Li$_2$SnGeSe$_3$S in Cm, no. 8
functional: r2SCAN meta-GGA
lattice parameter along the a axis: 8.503 Å
b-axis length: 9.619 Å
cell length c: 6.095 Å
ρ: 4.068 g/cm3
average distance from each atom to its closest neighbor: 2.403 Å
β angle of the conventional unit cell: 129.1 degrees

Ta$_4$AlGe in I422, no. 97
functional: r2SCAN meta-GGA
lattice parameter along the a axis: 6.287 Å
cell length c: 5.112 Å
ρ: 13.53 g/cm3
average distance from each atom to its closest neighbor: 2.645 Å
mean interatomic distance between germanium and its 10 nearest neighbouring atoms: 2.663 Å

AuInTe$_4$ in C2/m, no. 12
functional: DFT (PBEsol)
lattice parameter along the a axis: 12.90 Å
b-axis length: 4.220 Å
cell length c: 7.281 Å
ρ: 8.268 g/cm3
average distance from each atom to its closest neighbor: 2.819 Å
β angle of the conventional unit cell: 123.6 degrees

Ga$_3$AlP$_3$Sb in Amm2, no. 38
functional: r2SCAN meta-GGA
lattice parameter along the a axis: 3.975 Å
b-axis length: 7.968 Å
cell length c: 11.27 Å
ρ: 4.193 g/cm3
average distance from each atom to its closest neighbor: 2.398 Å

SrRhZn in P-6m2
functional: r2SCAN meta-GGA
lattice parameter along the a axis: 4.256 Å
cell length c: 4.406 Å
ρ: 6.147 g/cm3
average distance from each atom to its closest neighbor: 2.738 Å

K$_2$SCl$_4$IBr in I4, no. 79
functional: r2SCAN meta-GGA
lattice parameter along the a axis: 7.166 Å
cell length c: 10.33 Å
ρ: 2.873 g/cm3
average distance from each atom to its closest neighbor: 2.616 Å

pseudobrookite-type aluminum titanate
functional: r2SCAN meta-GGA
lattice parameter along the a axis: 3.592 Å
b-axis length: 9.347 Å
cell length c: 9.671 Å
ρ: 3.720 g/cm3
average distance from each atom to its closest neighbor: 1.849 Å
shortest O nearest-neighbour distance: 1.828 Å
experiment: a = 3.6 Å (pseudobrookite, Cmcm setting, single-crystal X-ray diffraction, on the paper's own axes), density = 3.67 g/cm³ (orthorhombic, 298 K)

gold(I) sulfide in Pn$\bar{3}$m, no. 224
functional: HSE06 hybrid DFT
lattice parameter along the a axis: 5.304 Å
ρ: 9.482 g/cm3
average distance from each atom to its closest neighbor: 2.297 Å
shortest S nearest-neighbour distance: 2.297 Å
d$_{max}$ from S to its first coordination shell: 2.297 Å
experiment: a = 5.021 Å (diffraction), density = 11 g/cm³ (cubic, 298 K)